First-principles data

Compound, Space group, Method, Result, experiment
Ba2BiScO6, Fm-3m, r²SCAN+rVV10, volume per atom 14.6 Å³ per atom, -
BeLiKF4, P6_3, evGW0 from r²SCAN, evGW0 direct band gap 12.82 eV, -
Pb3Tl4Se5, R-3m, r²SCAN+rVV10, bulk modulus 30 GPa, -
CuY2Te3Cl, P3m1, hybrid DFT (HSE06), calculated bandgap energy 1.10 eV, -
Zr(BH4)4, P-43m, r²SCAN+rVV10, heat of formation -0.19 eV per atom, -
PtOsTb7, Cc, DFT (r2SCAN), volume per atom 28.1 Å³ per atom, -
InCu4Mn, F-43m, DFT (r2SCAN), maximum local moment m_max 4.21 Bohr magnetons; volume magnetization μ0M 0.59 T; spin polarization ratio at the Fermi energy (absolute value) 30 %; energy by which FM order is favored over the best competing order 68.6 meV per magnetic atom, "InCu4Mn (P63mc): ordered moment 4.5 μB (for Mn, at 22 K, by neutron diffraction)"
GaNiNd2O6, P-1, r²SCAN+U, ρ_calc 7.45 g/cm3; E_compound − E_competing phases 28 meV per atom, -